quadruple perovskite YCu$_{3}$Fe$_{4}$O$_{12}$ (space group Im-3) by r²SCAN → magnetization M 0.7 μ_B/atom
C$_{2}$N$_{2}$S$_{2}$ (space group C2) by r2SCAN+D4 → crystallographic density D$_{x}$ 1.60 g/cm³, E$_{hull}$ (compound itself excluded from the hull) 576 meV atom⁻¹
BaTeO$_{3}$ (space group P2$_{1}$/m) by HSEsol → E$_{form}$ -2.0 eV per atom
brannerite-type CdV2O6 (space group C2/m) by r2SCAN+rVV10 → magnetization M 0.0 μ_B/atom
MoOsAl$_{2}$ (space group P4mm) by GGA-PBE → E$_{form}$ -0.3 eV per atom
Rb2BaTa2O7 (space group I4/mmm) by r²SCAN → magnetization M 0.0 μ_B/atom
Li$_{13}$Pd$_{3}$ (space group P4/nmm) by r²SCAN → E$_{form}$ -0.2 eV per atom
CsU2Se6 (space group Immm) by GGA-PBE → magnetization M 0.4 μ_B/atom
MgCr$_{2}$O$_{4}$ (space group Cmcm) by r2SCAN+U → largest atom-resolved magnetic moment 2.38 μB, spontaneous magnetization 0.00 T, E(lowest non-FM order) − E(FM) -61 meV per magnetic atom; vs measured: MgCr2O4 (I41/amd): ordered moment = 1.94 μB (for Cr, neutron diffraction)
Li$_{3}$MnFe$_{4}$O$_{8}$ (space group P1) by r²SCAN → largest atom-resolved magnetic moment 3.60 μB, E(lowest non-FM order) − E(FM) -309 meV per magnetic atom
CsNiF$_{4}$ (space group P4/mmm) by r2SCAN linear response, Monte Carlo → linear-response Néel temperature T$_{N}$ 41 K
Mn$_{3}$Br$_{5}$ (space group Pm) by PBE+U (remark: the magnetic order is undecided) → magnetization M 0.6 μ_B/atom
Lu$_{2}$GeO$_{5}$ (space group C2/c) by HSE → E$_{form}$ -3.0 eV per atom
RbNa$_{2}$AuS$_{2}$ (space group C2/c) by HSE → atomic volume 27 Å3/atom
Ruddlesden-Popper Ba$_{2}$PbO$_{4}$ by r²SCAN → compression modulus 97 GPa
Pt$_{2}$Sn$_{3}$Bi$_{3}$ (space group R-3) by r²SCAN → E$_{form}$ -0.3 eV per atom
LiAg$_{2}$VS$_{4}$ (space group P-42m) by r²SCAN → atomic volume 26 Å3/atom
Co$_{6}$S$_{7}$ (space group R3m) by r²SCAN → atomic volume 17 Å3/atom
YPt2Ga (space group Pnma) by GGA-PBE → shear modulus 41.5 GPa, Young's modulus (Y) 112 GPa
TlAgTiF$_{7}$ (space group P2$_{1}$) by r2SCAN+U → atomic volume 15 Å3/atom
RbKFe$_{2}$O$_{4}$ (space group I-4) by r²SCAN → crystallographic density D$_{x}$ 3.84 g/cm³, E$_{hull}$ (compound itself excluded from the hull) 4 meV atom⁻¹, cohesive energy 4.57 eV per atom
Mn$_{3}$GaN (space group Pm-3m) by r²SCAN → shear modulus 67 GPa, Young's modulus (Y) 165 GPa
perite (PbBiO$_{2}$Cl) by r²SCAN → E$_{form}$ -1.4 eV per atom
RbPd$_{3}$Pb$_{2}$ (space group P6/mmm) by r²SCAN → crystallographic density D$_{x}$ 9.49 g/cm³, E$_{hull}$ (compound itself excluded from the hull) 76 meV atom⁻¹, cohesive energy 3.37 eV per atom, total DOS at the Fermi energy 0.42 per eV per atom
KAgO (space group I4/mmm) by r2SCAN+rVV10 → crystallographic density D$_{x}$ 4.21 g/cm³, cohesive energy 3.20 eV per atom; vs measured: KAgO (tetragonal, I-4): density = 4.01 g/cm³ (directly measured density)
Fe3O5 (space group C2/c) by r2SCAN+U → atomic volume 10 Å3/atom
Tl$_{3}$ZnBr$_{5}$ (space group I4/mcm) by r2SCAN+rVV10 → magnetization M 0.0 μ_B/atom
Sr2CdZn3 (space group Imm2) by r²SCAN → atomic volume 27 Å3/atom
TiNi$_{6}$Al (space group Fm-3m) by r²SCAN → atomic volume 11 Å3/atom
CsRbGa2S4 (space group C2) by GGA-PBE → magnetization M 0.0 μ_B/atom
BaNi2F6 (space group Pnma) by r2SCAN+U → crystallographic density D$_{x}$ 4.89 g/cm³, E$_{hull}$ (compound itself excluded from the hull) 32 meV atom⁻¹
Hg (space group I4/mcm) by GGA-PBE → atomic volume 32 Å3/atom; vs measured: Hg (P21/c): volume = 45.13 Å³/atom (diffraction)